First-principles data

| crystal | space group | system | theory | computed E$_{gap}$ [eV] | expt. |
|---|---|---|---|---|---|
| La$_{4}$Hg$_{3}$Ga | R$\bar{3}$m, no. 166 | - | HSE06 | 0.00 | - |
| 10H-carborundum | P3m1, no. 156 | at 8 GPa | HSE06 | 2.93 | SiC (phase not stated) at ambient pressure: band gap = 2.3 eV (298 K, one of two polymorphs) |
| W2CuCS2 | P3m1 | on the lattice of Nb2CuCS2 | HSE12s | 0.00 | - |
| VGe$_{2}$I$_{6}$ | C2/m, no. 12 | - | LDA | 0.64 | - |
| BeCdSi$_{2}$Bi$_{4}$ | I$\bar{4}$, no. 82 | - | r²SCAN | 0.00 | - |
| Cd$_{2}$BiSbO$_{6}$ | R$\bar{3}$, no. 148 | on the lattice of Zn2BiSbO6 | r2SCAN+D3(BJ) | 2.50 | - |
| Zn$_{2}$SnGeP$_{4}$ | I$\bar{4}$, no. 82 | +1.2% shear strain between [100] and [001] | GGA-PBEsol | 0.96 | - |
| bct indium metal | - | - | sX-LDA | 0.00 | band gap = 0 eV (a metal, no gap) |
| LaScSb | I4/mmm, no. 139 | - | M06-SX | 0.00 | - |
| Rb$_{2}$Ra$_{2}$S$_{3}$ | C2/m, no. 12 | - | r2SCANh | 2.53 | - |
| PbHgS$_{2}$ | Pmn2$_{1}$, no. 31 | at 1 GPa | LC-ωPBE | 5.12 | - |
| ordered In$_{0.25}$Al$_{0.75}$N | Pm, no. 6 | +2% biaxial strain in the (010) plane, other dimensions held | HSE06 | 3.04 | - |
| ordered BaSn$_{0.5}$Ge$_{0.5}$ | Amm2, no. 38 | +2.25% biaxial strain in the (001) plane, other dimensions held | HSEsol | 0.00 | - |
| NaLiCuPS$_{4}$ | I$\bar{4}$, no. 82 | - | r²SCAN | 2.27 | - |
| Ra$_{4}$SbP$_{3}$H$_{4}$ | R3m, no. 160 | - | HSE06 | 1.42 | - |
| MgZnSn2P3Sb | P1 | - | HSE06 | 1.23 | - |
| Mg$_{2}$NiGa$_{3}$ | Pmm2, no. 25 | - | HSE12+SOC | 0.00 | - |
| AlBN$_{2}$ | Pmc2$_{1}$, no. 26 | - | LAK | 5.18 | - |
| ordered PbSe$_{0.5}$Te$_{0.5}$ | P4/nmm, no. 129 | +2.4% biaxial strain in the (001) plane | HISS | 1.03 | unstrained PbSe0.5Te0.5 (alloy, Fm-3m): band gap = 0.3 eV (300 K, optical gap) |
| YSc$_{2}$AlN$_{4}$ | Cmmm, no. 65 | +3.6% biaxial strain in the (010) plane, other dimensions held | r2SCANh | 1.37 | - |
| CaCdSi | F-43m | on the lattice of CaMgSi | HSE12s | 0.91 | - |
| Ni$_{9}$InSb$_{2}$ | P$\bar{3}$m1, no. 164 | - | HSE06 | 0.00 | - |
| Rh2ZnMg | P4/mmm | - | HSE06 | 0.00 | - |
| HfTa$_{2}$C$_{3}$ | P$\bar{3}$m1, no. 164 | - | r²SCAN | 0.00 | - |
| MgCd$_{2}$S$_{3}$ | Immm, no. 71 | +1.5% shear strain between [010] and [001] | HSE06 | 1.64 | - |
| ordered BCl$_{1.5}$I$_{1.5}$ | Pm, no. 6 | at 4.5 GPa | evGW0@r2SCAN | 4.62 | - |
| KAgGa2S4 | I-42m | - | DD-RSH-CAM | 2.74 | - |
| L12 LaPb3 | Pm-3m | - | HSE06 | 0.00 | band gap = 0 eV (a metal, no gap) |
| Pb$_{3}$SnO$_{6}$ | R$\bar{3}$, no. 148 | - | HSE06 | 1.66 | - |
| MoW$_{2}$N$_{3}$ | Cm, no. 8 | - | TASK | 0.00 | - |
| 1T-vanadium(IV) sulfide | P$\bar{3}$m1, no. 164 | +3.38% shear strain between [11-20] and [0001] | LDA (VWN) | 0.00 | - |
| Pb$_{2}$CuO$_{4}$ | I4/mmm, no. 139 | - | optB86b-vdW | 0.00 | - |